According to DD-r2SCANH, orthorhombic AlB₂N₃ (space group Imm2) has a calculated band gap Eg of 5.2 eV.

At the DFT-HSE06 level, tetragonal Ca₄PBiO (space group I4mm) shows a calculated band gap Eg of 1.8 eV.

At the DFT-HSE06 level, tetragonal LaSc₂InN (space group P4/mmm) shows a calculated band gap Eg of 0.0 eV.

According to DFT-HSE06, monoclinic SrOF (space group C2/m) (constrained to the CaOF lattice) has a calculated band gap Eg of 6.1 eV.

According to HSE03, Cu2SiO4 (space group I-42d) (remark: doubtful) has a calculated band gap Eg of 2.2 eV.

At the DFT-HSE06 level, HfVSi2C4 (space group P3m1) shows a calculated band gap Eg of 0.0 eV.

At the DFT-r2SCAN level, orthorhombic GaAlPBi (space group Pmm2) (remark: doubtful: the gap is so narrow that the bands may be crossed or inverted) shows a calculated band gap Eg of 0.1 eV.

At the HSE06+D3(BJ) level, 2H-WSe2 (space group P63/mmc) (at 3 GPa) shows a calculated band gap Eg of 1.3 eV. In the lab, WSe2 (2H, P63/mmc) at ambient pressure shows a band gap of 1.2 eV.